Calculated properties

Within DFT (PBEsol), Ge3N4 (I-43d) (remark: without LO-TO splitting) is found to have a highest zone-center phonon frequency of 834 cm⁻¹. Experiment gives Ge3N4 (Fd-3m) a highest zone-centre phonon of 856 cm⁻¹ (powder, Raman spectroscopy).
Within DFT (r2SCAN), LaInTe2 (Amm2) (remark: without LO-TO splitting) is found to have a highest zone-center phonon frequency of 161 cm⁻¹.
Within DFT (r2SCAN), ordered In₀.₅Ga₀.₂₅Al₀.₂₅P (Pm) (uniaxial [010] strain of -2%) (remark: without LO-TO splitting) is found to have a highest zone-center phonon frequency of 424 cm⁻¹.
Pt₂Al₃ (I4/mmm) was studied in DFT (PBEsol) (remark: without LO-TO splitting), where its highest zone-center phonon frequency equals 421 cm⁻¹.
MgScRh (P6̄2m) was studied in DFT (PBEsol) (remark: without LO-TO splitting), where its highest zone-center phonon frequency equals 347 cm⁻¹.
Within DFT (r2SCAN), tetragonal scheelite BiVO4 (I41/a) (+2% biaxial strain in the (001) plane, other dimensions held) (remark: without LO-TO splitting) is found to have a highest zone-center phonon frequency of 805 cm⁻¹. In experiments on unstrained BiVO4 (C2/c), the highest zone-centre phonon is 820 cm⁻¹ (powder, symmetric V-O stretching, Raman-active modes only, Raman spectroscopy).
PdWP₂ (P6₃/mmc) was studied in PET-OMat-S (machine-learned potential) (remark: without LO-TO splitting), where its highest zone-center phonon frequency equals 358 cm⁻¹.
KBiIn₂I₅Cl (P1) was studied in DFT (r2SCAN) (remark: without LO-TO splitting), where its highest zone-center phonon frequency equals 188 cm⁻¹.
Within HSE06+D3(BJ), titanium ditelluride (P6₃mc) (remark: without LO-TO splitting) is found to have a highest zone-center phonon frequency of 317 cm⁻¹.
Cu₃BiTe₄ (I4/mmm) was studied in DFT (PBEsol) (remark: without LO-TO splitting), where its highest zone-center phonon frequency equals 198 cm⁻¹.
Within DFT (PBEsol), Hf₂Cr₃Pt (R3̄m) (remark: without LO-TO splitting) is found to have a highest zone-center phonon frequency of 319 cm⁻¹.
NbNiSn (F4̄3m) (at a pressure of 1.5 GPa) was studied in MACE-MPA-0 (machine-learned potential) (remark: without LO-TO splitting), where its highest zone-center phonon frequency equals 234 cm⁻¹.
Pt₂NiCuAl₂ (R3m) (+4.5% [11̄00]/[112̄0] shear strain) was studied in PET-OMat-S (machine-learned potential) (remark: without LO-TO splitting), where its highest zone-center phonon frequency equals 316 cm⁻¹.
Within DFT (r2SCAN), D019 Fe3Ga (P63/mmc) (+1.6% biaxial strain in the (10-10) plane, other dimensions held) (remark: without LO-TO splitting) is found to have a highest zone-center phonon frequency of 289 cm⁻¹.
YMnCo4 (F-43m) was studied in DFT (r2SCAN) (remark: without LO-TO splitting), where its highest zone-center phonon frequency equals 308 cm⁻¹.
Within hybrid DFT (HSE06), V₃C₂N (Immm) ((001)-plane biaxial strain: +1.5%) (remark: without LO-TO splitting) is found to have a highest zone-center phonon frequency of 707 cm⁻¹.